Computed values

Crystal; Space group; Method; Volume [Å³ per atom]; lab value
BaAu5; P6/mmm, hexagonal; PBEsol; 21.4; volume 21.23 Å³/atom (diffraction)
YTaN2; P63/mmc; r2SCAN; 12.1; -
ThAuSn; Imm2, orthorhombic; r2SCAN; 25.0; -
Hg2Ta2SeS3; Pc, monoclinic; r²SCAN+rVV10; 22.1; -
Tl3CoF6; R-3m, rhombohedral; r²SCAN+U; 18.9; -
TiTaAl6; P4/mmm, tetragonal; r2SCAN; 15.7; -
AgScS2; R3m; r2SCAN; 20.9; -
Ca2PdH4; I4/mmm, tetragonal; r²SCAN+rVV10; 12.2; -
CIPS (CuInP2S6); Cc; r²SCAN+rVV10; 21.1; -
Ac3Hf2N6; I4/mmm; r2SCAN; 17.1; -
NaLi3Zn2Cl8; P1, triclinic; r²SCAN+rVV10; 23.8; -
CsK2Au3Bi2; R-3m, rhombohedral; r²SCAN+rVV10; 31.9; -
chalcopyrite ZnGeSb2; I-42d, tetragonal; r²SCAN+rVV10; 28.1; -
CdSiP2; Pna21, orthorhombic; r2SCAN; 21.3; -
Cs3Au3As2; R-3m, rhombohedral; r²SCAN+rVV10; 32.3; -
RaBaNi2O6; Pmmn, orthorhombic; r²SCAN+U; 13.6; -